Volume: calculated and measured

Cs2SnCl6 (Fm-3m). Calculations give 27.64 Å³/atom with LDA, 31.2 Å³/atom with MACE-MPA-0+D3(BJ) (machine-learned potential) and 31.05 Å³/atom with PBEsol. In the lab it is 30.97 Å³/atom (diffraction), 30.78 Å³/atom (diffraction) and 30.77 Å³/atom (diffraction).

C5H11NO2S (C2/c). Calculations give 8.64 Å³/atom with r2SCAN+rVV10. Measurements give 9.06 Å³/atom (105 K, diffraction).

monoclinic FeAsO4 (P21/c). Calculations give 12.54 Å³/atom with r²SCAN, 12.32 Å³/atom with r2SCAN+rVV10 and 12.66 Å³/atom with HSE06. Experiment gives 12.36 Å³/atom (diffraction).

NaCa6TiSi4O16(O2) (P-1). Calculations give 13.16 Å³/atom with r²SCAN. Experiment gives 13.02 Å³/atom (diffraction).

K3Sb2(NO3)2F7 (C2/m). Calculations give 14.94 Å³/atom with r2SCANh and 14.99 Å³/atom with r²SCAN. Experiment gives 15.31 Å³/atom (diffraction).

U5Re3C8 (P4/mbm). Calculations give 13.35 Å³/atom with r²SCAN. Experiment gives 13.21 Å³/atom (diffraction).

Sr2Mn(OH)6 (P21/c). Calculations give 9.88 Å³/atom with r2SCAN+U. Experiment gives 9.65 Å³/atom (298 K, diffraction).

Cs7Au5O2 (Immm). Calculations give 38.19 Å³/atom with PBE, 34.1 Å³/atom with r2SCAN+rVV10 and 35.86 Å³/atom with r²SCAN. Measurements give 35.40 Å³/atom (diffraction).

C6H6O4 (P21/m). Calculations give 8.87 Å³/atom with r2SCAN+rVV10. In the lab it is 9.47 Å³/atom (293 K, diffraction).

NaNd2OsO6 (P21/c). Calculations give 13.03 Å³/atom with r²SCAN and 12.87 Å³/atom with r2SCAN+rVV10. In the lab it is 12.94 Å³/atom (294 K, diffraction).

C6H14N4O2 (C2/c). Calculations give 7.64 Å³/atom with r2SCAN+rVV10. Experiment gives 8.24 Å³/atom (297 K, diffraction).

phenacite-type Li2WO4. Calculations give 13.67 Å³/atom with PBE0, 14.12 Å³/atom with PBE and 12.71 Å³/atom with LDA. Measurements give 13.61 Å³/atom (diffraction).

Mn2(SO4)(OH)2 (C2/c). Calculations give 10.52 Å³/atom with r2SCAN+U+rVV10 and 10.65 Å³/atom with r2SCAN+U. In the lab it is 10.66 Å³/atom (diffraction).

Ag2MoTe4O12 (C2/c). Calculations give 14.88 Å³/atom with r²SCAN. In the lab it is 14.84 Å³/atom (293 K, diffraction).

NbP2S8 (P-4n2). Calculations give 26.24 Å³/atom with HSE06 and 25.45 Å³/atom with r²SCAN. In the lab it is 23.78 Å³/atom (diffraction).

Sr2SnSe5 (P21212). Calculations give 26.27 Å³/atom with PBEsol, 28.06 Å³/atom with PBE and 25.28 Å³/atom with LDA. Experiment gives 26.99 Å³/atom (293 K, diffraction) and 26.77 Å³/atom (293 K, diffraction).